Computed values

* LaMn$_{4}$Sn$_{2}$ (space group Cmmm): DFT-r2SCAN cell volume per atom 21.4 Å3/atom
* scheelite-type MoO$_{4}$Sr: DFT-PBE cell volume per atom 15.2 Å3/atom [experiment: volume = 14.64 Å³/atom (298 K, diffraction)]
* Tl3Cl5 (space group P-42m): r2SCAN+rVV10 cell volume per atom 37.0 Å3/atom
* URuSi (space group Pnma): DFT-r2SCAN cell volume per atom 17.8 Å3/atom
* Fe$_{7}$Si$_{2}$Ti (space group R-3m): r2SCAN+rVV10 cell volume per atom 11.1 Å3/atom
* CsCuF$_{4}$ (space group P4/mbm): DFT-r2SCAN cell volume per atom 15.7 Å3/atom
* B$_{2}$Be$_{2}$O$_{5}$ (space group I-42m): DFT-r2SCAN cell volume per atom 9.7 Å3/atom
* RbLiSiP2 (space group P4222): r2SCAN+rVV10 cell volume per atom 22.6 Å3/atom
* P$_{2}$PbSe$_{6}$Sr (space group Pc): r2SCAN+rVV10 cell volume per atom 26.4 Å3/atom
* H$_{6}$ScTh$_{2}$ (space group Immm): r2SCAN+rVV10 cell volume per atom 12.1 Å3/atom
* O$_{4}$SeSr (space group I4$_{1}$/a): DFT-PBE cell volume per atom 14.5 Å3/atom [experiment: O4SeSr (P21/c): volume = 14.52 Å³/atom (diffraction)]
* CuF$_{6}$KMn (space group I-4m2): DFT-r2SCAN cell volume per atom 13.8 Å3/atom
* PtSnTm (space group P-62m): DFT-PBE cell volume per atom 21.4 Å3/atom
* C$_{4}$Cu$_{2}$HgN$_{4}$ (space group P1): r2SCAN+rVV10 cell volume per atom 16.6 Å3/atom
* Nb$_{3}$O$_{6}$Y (space group Immm): DFT-r2SCAN cell volume per atom 12.3 Å3/atom
* LuAgOTe (space group P4/nmm): r2SCAN+rVV10 cell volume per atom 19.4 Å3/atom